| Formula | Space group | Case | Theory | Remark | Result | observed |
|---|---|---|---|---|---|---|
| alpha-MnMoO4 | C2/m | - | vdW-DF-cx | in its own antiferromagnetic order | magnetic moment per atom 0.00 μB per atom | - |
| olivine-type MgLiPO₄ | - | - | RPBE | - | ΔHf -2.38 eV atom⁻¹ | - |
| Pd₃P₂S₈ | P3̄m1 | - | r2SCAN+D4 | - | ΔHf -0.39 eV atom⁻¹ | - |
| pyrochlore Ta₂Sn₂O₇ | - | - | HSE06+D3 | - | calculated Eg^dir 2.44 eV | - |
| α-alane (AlH₃) | - | - | r2SCAN+rVV10 | - | cell parameter a 4.396 Å; c-axis length 11.753 Å | a = 4.449, c = 11.804 Å (powder) |
| Pb4(BO3)2(SO4) | P21/c | - | rev-vdW-DF2 | - | cell parameter a 6.947 Å; cell parameter along the b axis 15.992 Å; c-axis length 9.634 Å; angle between the a and c axes 110.20 degrees | - |
| WNa₃O₄Cl | P4/nmm | - | r2SCAN | - | crystal cohesive energy 4.93 eV atom⁻¹ | - |
| CuCrO2 | R-3m | - | vdW-DF3-opt2 | - | calculated energy band gap 1.43 eV | band gap = 3.2 eV |
| cubic W₂ZrO₈ | P2₁3 | - | LAK | - | ΔHf -2.76 eV atom⁻¹ | - |
| double perovskite WZnBa₂O₆ | - | - | r2SCAN | - | ε(0) 32.0 | static permittivity = 29.1 (ceramic, at 6.8 GHz, sintered at 1330 C) |
| WCl₆ | R3̄ | - | vdW-DF-cx | - | volume per atom 26.1 Å³/atom | volume = 25.50 Å³/atom (diffraction) |
| L21 SnVNi₂ | - | - | BLYP | - | ΔHf 0.01 eV atom⁻¹ | - |
| Yb2Ti2O7 | Fd-3m | - | MS2 | - | shear modulus of a randomly oriented polycrystal 107 GPa; Young's modulus of a randomly oriented polycrystal 272 GPa; ν_iso 0.271; C11 355 GPa; C12 120 GPa; C13 120 GPa | - |
| lacunar spinel GaV4Se8 | F-43m | - | revPBE | - | spin magnetic moment μS on the vanadium atom 1.20 Bohr magnetons | - |
| omeiite (OsAs₂) | - | on the r2SCAN structure | QSGW | - | calculated Eg^dir 1.41 eV | - |
| SrBi2Nb2O9 | Cmc21 | - | SCAN | - | volume per atom 13.7 Å³/atom | volume = 13.53 Å³/atom (diffraction) |
| PbSiO3 | P2/c | - | LAK | - | cell parameter a 11.287 Å; cell parameter along the b axis 7.121 Å; c-axis length 13.120 Å; angle between the a and c axes 119.56 degrees | a = 11.195, b = 7.037 Å (single crystal, single-crystal X-ray diffraction, on the paper's own axes) |
| Au | Fm-3m | - | vdW-DF2 | - | shear modulus of a randomly oriented polycrystal 5.23 GPa; Young's modulus of a randomly oriented polycrystal 15.4 GPa; ν_iso 0.471; C11 92.5 GPa; C12 84.6 GPa; C13 84.6 GPa | shear modulus = 28.5 GPa (polycrystal, hard-drawn), Young's modulus = 82.7 GPa (fcc), Poisson's ratio = 0.42, C11 = 194 GPa (single crystal), C12 = 157 GPa (fcc) |
| rock-salt RbH | Fm-3m | - | optB86b-vdW | - | cell parameter a 5.946 Å | a = 6.04 Å (NaCl type (B1)) |
| ThSi2-type USi₂ | - | - | revPBE | - | volume per atom 18.4 Å³/atom | volume = 18.14 Å³/atom (diffraction) |
| Th₃N₄ | R3̄m | - | PBEsol | - | calculated Eg^dir 1.79 eV | - |
| Hf₃Ge₂ | P4/mbm | - | revTPSS | - | cell parameter a 7.080 Å; c-axis length 3.653 Å | a = 7.06, c = 3.72 Å (U3Si2 type) |
| o-SiP | - | - | MS2 | - | calculated energy band gap 1.96 eV | band gap = 1.71 eV |
| Au₂Ti | I4/mmm | - | BLYP | - | spin magnetic moment μS on the titanium atom 0.55 Bohr magnetons | - |